Computed values

Measurements on unstrained GeO2 (P42/mnm) find a = 4.396 Å (298 K, X-ray powder diffraction). Measurements on unstrained GeO2 (tetragonal, P42/mnm) find a density of 6.3 g/cm³. When rutile GeO<sub>2</sub> (P4<sub>2</sub>/mnm) (-1% (110) biaxial strain) is calculated with r2SCAN meta-GGA, the a is 4.400 angstrom, the c is 2.849 angstrom, the ρ<sub>calc</sub> is 6.301 g/cm^3, the mean NN distance is 1.870 angstrom, the shortest Ge–neighbor distance in the first coordination shell is 1.864 angstrom and the longest Ge bond length in the first coordination shell is 1.913 angstrom.